Calculated properties

Q: What does PBE give for HfPtSi [No. 62]?
A: The volume is 16.2 A^3/atom.
When HfPtSi (Pnma) is measured, the volume is 15.91 Å³/atom (diffraction).